## LiZnP (F-43m)
revPBE results
theoretical bandgap: 1.43 eV
experiment: band gap = 2.04 eV (optical measurement at room temperature)

## NbAlPb2O6 (P4/mmm, no. 123), +1% biaxial strain in the (001) plane
DFT-PBEsol results
theoretical bandgap: 0.70 eV